- Mo2Nb2CN3 in P2/m, under uniaxial strain of -2% in the [010] direction: DFT-PBE maximum first-shell C–neighbour separation r_max 2.210 Å, mean transverse strain ε_trans 0.507 %
- GaInPAs in R3m, (0001) in-plane biaxial strain of +2.4%, no out-of-plane cell relaxation: PET-MAD-S 1.6 (machine-learned potential) total energy per atom referenced to zero strain 12.34 meV atom⁻¹, mean biaxial stress (tension positive) 3.220 GPa
- AuLi2 in R3m: PW91 density of states N(E) averaged over approximately EF ± 0.2 eV 0.351 states/eV per atom, average band velocity magnitude at EF 8.222 10⁵ m/s
- GaP in P63/mmc, at 3 GPa: rev-vdW-DF2 density of states N(E) averaged over approximately EF ± 0.2 eV 0.103 states/eV per atom
- AlB2P3 in R32: DFT-PBEsol (remark: doubtful: it includes the strain energy of another functional's geometry) E_form 0.15 eV per atom
- Sn3N4 (tin nitride) in P31c: SevenNet-l3i5 (machine-learned potential) V/N 17.5 Å^3/atom
- GaB5N4As2 in Amm2, using the GaB5N4P2 cell parameters: DFT (LDA) density of states N(E) averaged over approximately EF ± 0.4 eV 0.082 states/eV per atom
- Mo2SeTe3 in P3m1, (0001) in-plane biaxial strain of +1.5%, no out-of-plane cell relaxation: SCAN calculated energy gap 0.55 eV
- HfTi2CN2 in I4/mmm, under uniaxial strain of -4.5% in the [001] direction: MACE-MPA-0 (machine-learned potential) total energy per atom referenced to zero strain 41.56 meV atom⁻¹, uniaxial normal stress (compression negative) -29.79 GPa
- t-tellurium, under an applied pressure of 4 GPa: PBE+D3(BJ) V/N 29.3 Å^3/atom [measured: Te (P3121) at ambient pressure: volume = 34.00 Å³/atom (diffraction)]
- C49 zirconium disilicide, (001) in-plane biaxial strain of +1%, no out-of-plane cell relaxation: revPBE density of states N(E) averaged over approximately EF ± 0.2 eV 0.235 states/eV per atom
- ZrMnSn2 in Pmm2, no spin: DFT-PBE density of states N(E) averaged over approximately EF ± 0.4 eV 1.024 states/eV per atom